DFT results

| compound | symmetry | case | lab value | functional | remark | result |
|---|---|---|---|---|---|---|
| monoclinic ordered PbSn<sub>0.5</sub>Ge<sub>0.5</sub>Cl<sub>4</sub> | P2/m | - | - | PBE | doubtful | hole effective mass (harmonic mean over directions) 1.555 m_e |
| tetragonal PbZrBa<sub>2</sub>O<sub>6</sub> | I4/m | - | - | PBEsol | - | density 7.400 g/cm3; mean nearest-neighbour distance 2.229 Å; unit-cell edge length a 5.943 Å; unit-cell parameter c 8.501 Å; mean nearest-neighbour (NN) distance of lead for a coordination number of 6 2.169 Å; mean nearest-neighbour (NN) distance of zirconium for a coordination number of 6 2.081 Å |
| GeSiO4 | P21/c | (010) surface, 8.6 Å film | - | HSE06@PBE | - | calculated E<sub>g</sub>^dir 4.854 eV |
| SnS2 | I41/amd | Cl substituting for S, 1 in 16 | - | PBE | - | unit-cell edge length a 7.487 Å; average distance from the dopant site to its 3 nearest neighbors 2.811 Å; relative change in volume per atom 1.091 % |
| willemite-II Si3N4 | I-43d | S substituting for N, 1 in 16 | undoped Si3N4 (Fd-3m): band gap = 5.05 eV | MS2 | - | calculated max. energy gap near E<sub>F</sub> 3.129 eV; calculated E<sub>LUMO</sub> − E<sub>HOMO</sub> 0.000 eV |
| tetragonal ordered Ta<sub>0.5</sub>Nb<sub>0.5</sub>SF<sub>2</sub> | P4/mmm | - | - | LDA | - | density of states within about 0.4 eV of the Fermi energy 0.447 states/eV per atom |
| triclinic MoTe<sub>4</sub>Br | P-1 | 2D sheet, layer number N = 1 | - | LDA | doubtful: it includes the strain energy of another functional's geometry | ΔE<sub>f</sub> -0.20 eV/atom |
| orthorhombic MnCdTe<sub>2</sub> | Cmmm | I<sub>Te</sub> defect (next to 4 Cd and 2 Mn), 1-in-16 replacement | - | PBE | - | calculated E<sub>LUMO</sub> − E<sub>HOMO</sub> 0.000 eV |
| hexagonal CuNaAs | P6<sub>3</sub>/mmc | Ti<sub>Na</sub> defect, 1-in-8 replacement | - | PBEsol | doubtful: it includes the strain energy of another functional's geometry | ΔE<sub>sub</sub> -0.87 eV |
| Sc2In2GaN5 | Cm | neutral N vacancy (site 2 of 5), 30-atom cell | - | r2SCAN | - | average displacement of first-nearest-neighbor atoms away from the defect site -0.005 Å; maximum change in position of a host atom 0.113 Å |
| ordered HfS<sub>0.75</sub>Te<sub>0.25</sub>Se | - | 2D sheet | - | PBEsol | - | EA 5.07 eV |
| orthorhombic Ni<sub>4</sub>Fe | Immm | - | - | PW91 | - | density of states within about 0.2 eV of the Fermi energy 1.123 states/eV per atom; spin polarisation in the vicinity of the Fermi level -69.85 %; highest spin moment of any atom 2.567 Bohr magnetons |
| Pb2ZrTiO6 | Amm2 | (010) surface, 12.0 Å film | - | PBEsol | - | EA 3.11 eV |
| 15R-silicon carbide | - | V<sub>Si</sub> (q = 0) defect (site 2 of 5), 70-atom supercell | - | r2SCAN | - | total spin moment per cell 2 Bohr magnetons; highest spin moment of any atom 0.385 Bohr magnetons |
| trigonal AlInScN<sub>3</sub> | P3m1 | - | - | PBEsol | without LO-TO splitting | highest phonon wavenumber at q = 0 (without LO–TO splitting) 662 cm^-1 |
| CrO<sub>2</sub> (chromium dioxide) | - | slab cut parallel to the (001) plane, slab thickness of about 7 Å | - | PBE | - | VBM depth below vacuum 6.54 eV |
| PdTa2Te2SSe3 | - | sheet | - | MACE-MPA-0 (machine-learned potential) | - | ΔE<sub>f</sub> -0.62 eV/atom |
| Zr2N | P42/mnm | (001) surface, 8.2 Å film | - | r2SCAN | - | density of states within about 0.2 eV of the Fermi energy 0.820 states/eV per atom |
| orthorhombic Ni<sub>5</sub>Co<sub>4</sub>Fe<sub>2</sub>Mn | Pmmm | Cu<sub>Co</sub> defect (next to 4 Fe and 8 Ni), 25% Cu doping | - | LDA | - | density of states within about 0.4 eV of the Fermi energy 1.167 states/eV per atom; spin polarisation in the vicinity of the Fermi level -13.62 %; total spin moment per cell 13.79 Bohr magnetons; highest spin moment of any atom 2.647 Bohr magnetons |
| tetragonal In<sub>2</sub>SbBi | P4mm | 2D sheet, number of layers: 2 | - | r2SCAN | - | E<sub>vac</sub> − E<sub>F</sub> 4.86 eV |
| trigonal AlGa<sub>2</sub>As<sub>3</sub> | P3m1 | - | - | r2SCAN | - | V/N 22.8 Å3/atom |
| trigonal Ga<sub>2</sub>CO | P3m1 | (11-20) surface, film 9.9 angstroms in thickness | - | WC | doubtful: it includes the strain energy of another functional's geometry | E<sub>surf</sub> 1.27 J/m2 |
| AlInSTe<sub>2</sub> | - | 2D sheet | - | PBE | - | density of states within about 0.4 eV of the Fermi energy 0.298 states/eV per atom |
| rocksalt sodium bromide | - | (110) surface, film 8.5 angstroms in thickness | NaBr (Fm-3m): surface energy = 0.178 J/m² ((001) face, extrapolated to 0 K, cleavage or contact angle) | PBE | - | E<sub>surf</sub> 0.25 J/m2 |